| compound | space group | case | functional | remark | calculated smallest direct gap [eV] | experiment |
|---|---|---|---|---|---|---|
| Cd2SnO4 | C2/m | - | r²SCANh | - | 1.888 | - |
| Si2Br | R-3m | on the lattice of Si2Cl | HSE06 | - | 2.309 | - |
| Mg1 S2 Se2 Zn3 | R3m | - | DD-r²SCANH | - | 3.247 | - |
| Mo3 S3 Se1 Te2 | Cm | - | LDA | - | 0.823 | - |
| Br1 S1 | Aea2 | P = 6 GPa | HISS+SOC | - | 3.370 | - |
| ordered Cd0.25Zn0.75Se | P3m1 | - | HSE06 | - | 1.911 | Cd0.25Zn0.75Se (alloy, F-43m): band gap = 2.46 eV (film, 15 K, photoluminescence) |
| As3 Ga2 In2 P1 | P3m1 | uniaxial [0001] strain of +1.2% | r2SCAN | doubtful: the gap is so narrow that the bands may be crossed or inverted | 0.102 | - |
| LiHSe | R3m | - | LDA | - | 2.665 | - |